First-principles data

## AlGaO3 (Cm)
GLLB-SC results
calculated band gap: 5.56 eV
measured: AlGaO3 (alloy, R-3c): band gap = 6.45 eV (film, XPS energy-loss onset)